Computed values

According to PBEsol, TlGeP (#156) has a DOS within ~0.2 eV of EF of 0.043 states/eV per atom, a VRH shear modulus G of 30.94 GPa, a modulus of elasticity (Hill average) of 78.43 GPa, a c11 of 99.92 GPa, a c12 of 34.31 GPa and a c13 of 29.31 GPa. At the r2SCAN level, LiRh2In (#225) shows a cell volume per atom of 15 Å³ per atom. According to r2SCAN+rVV10, GeSb2Te4 (GST124) (#160) (uniaxially strained by +1% along [11-20]) has a cell volume per atom of 32 Å³ per atom. According to HSE06, Zn5SSe4 (R3m) (-2.4% biaxial strain in the (11-20) plane) has a calculated energy gap of 2.6 eV. As measured, ZnS0.2Se0.8 (P63mc) has a band gap of 2.84 eV (nanostructure, UV-vis absorption edge).